First-principles data

Formula	Symmetry	System	measured	Functional	Average volume per atom [Å³ per atom]
GeBi2S2Te2	Imm2	-	-	vdW-DF-cx	29.9
TiW4	I4/m	-	-	PET-OMat-S (machine-learned potential)	16.1
Lu2SiSe	R-3m	-	-	r²SCAN+D3(BJ)-ATM	22.7
LuIn3C3	P6_3/mmc	-	-	PET-OMat-S (machine-learned potential)	16.3
Nb3TaVN5	Cm	-1% biaxial strain in the (001) plane	-	GGA-PBEsol	10.1
Na4Ta3NbO12	Im-3m	-	-	r2SCAN meta-GGA	12.3
CaNiO2	P4/mmm	-	-	MACE-MPA-0 (machine-learned potential)	12.1
Mg2ZnBN3	P63/mmc	-	-	TM	12.1
Hf3SiO8	I-42m	-	-	SevenNet-l3i5+D3(BJ) (machine-learned potential)	10.5
CsCl-type ScRu	-	-	volume 16.43 Å³/atom (diffraction)	DFT-LDA	15.4
RuCoNiAl3	P3m1	-	-	SevenNet-l3i5 (machine-learned potential)	12.4
Co5Al6	Immm	uniaxial strain ε = -0.8% along [100]	-	HSE06 hybrid DFT	11.9
α2-trititanium aluminide	-	-	volume 16.72 Å³/atom (300 K, diffraction)	r²SCAN-L	16.5
MoIr3	P6_3/mmc	-	volume 14.29 Å³/atom (diffraction)	HSE06 hybrid DFT	14.2
Hf5C4O	R-3m	-	-	r²SCAN+D3(BJ)	12.3
HfAu4	I4/mmm	-	-	r2SCAN meta-GGA	18.2
magnesium pyrovanadate	P-1	uniaxial strain ε = +1% along [010]	unstrained Mg2V2O7 (P-1): volume 12.13 Å³/atom (diffraction)	HSE06 hybrid DFT	12.2
VCoGe2	P4/nmm	-1% biaxial strain in the (001) plane	-	r2SCAN meta-GGA	13.3
Ta4Ni	Fmmm	-	-	SOGGA	16.2
CoAg	R-3m	(0001)-plane biaxial strain: +1.6%	-	EAM (force field)	14.6
Be2HgZn2Se5	R3m	uniaxial strain ε = -1.5% along [11-20]	-	GGA-PBEsol	21.2
Cu3N	Pm-3m	-	volume 13.87 Å³/atom (diffraction)	PBEsol+D3(BJ)	13.0
Y2Ni4In3	P-3m1	-	-	vdW-DF3-opt1	17.4
Ge3SeTe2	Pmmn	-	-	GGA-PBEsol	24.4
Sc2AuTl	P4/mmm	-	-	PET-MAD-S 1.6 (machine-learned potential)	21.3
2H-tantalum disulphide	-	uniaxial strain ε = +2.4% along [1-100]	unstrained TaS2 (P63/mmc): volume 19.18 Å³/atom (diffraction)	vdW-DF3-opt2	19.2
Bi3SbV4O16	P2	(100)-plane biaxial strain: +1.6%	-	PET-OMat-S (machine-learned potential)	14.1
Ta3Zr2CN4	P3m1	-	-	r²SCAN+SOC	11.5
MgB4	Pnma	+2.4% biaxial strain in the (001) plane	unstrained MgB4 (Pnma): volume 9.04 Å³/atom (diffraction)	GGA-PBEsol	9.1
ZnAuSb	P6_3mc	-	-	GGA-PBEsol	21.3
BaNb5O8	P4/m	-	-	PET-OMAD-S (machine-learned potential)	12.7
Sn8Si7C	R3m	2 GPa	-	BEEF-vdW	25.9